LaAlO3 [P3m1] / r2SCAN+rVV10 / volume per atom: 13.2 Å3/atom; vs experimental value: LaAlO3 (Pm-3m): volume = 11.08 Å³/atom (diffraction)
Ge₂Si₅C₅ [Cm, No. 8], at p = 1.5 GPa / GGA-PBE / volume per atom: 12.9 Å3/atom
KSrCO₃F [P-6m2, No. 187] / GGA-PBEsol / volume per atom: 15.9 Å3/atom; vs experimental value: volume = 16.07 Å³/atom (293 K, diffraction)
Cu₂CdSiSe₄ [I-4, No. 82], ε_biax = +1.2% in the (001) plane / PET-OMAD-S (machine-learned potential) / volume per atom: 22.2 Å3/atom
Gd₂Ir₂O₅S₂ [I4/mmm, No. 139] / PBE+U / volume per atom: 16.2 Å3/atom
GaAl₂PAs₂ [I-4m2, No. 119], ε_biax = +1% in the (001) plane / PET-OMAD-S (machine-learned potential) / volume per atom: 22.2 Å3/atom
L12 PtNi₃ / r²SCAN / volume per atom: 11.9 Å3/atom
Sn₃SeTe₂ [P-3m1, No. 164] / GGA-PBEsol / volume per atom: 29.4 Å3/atom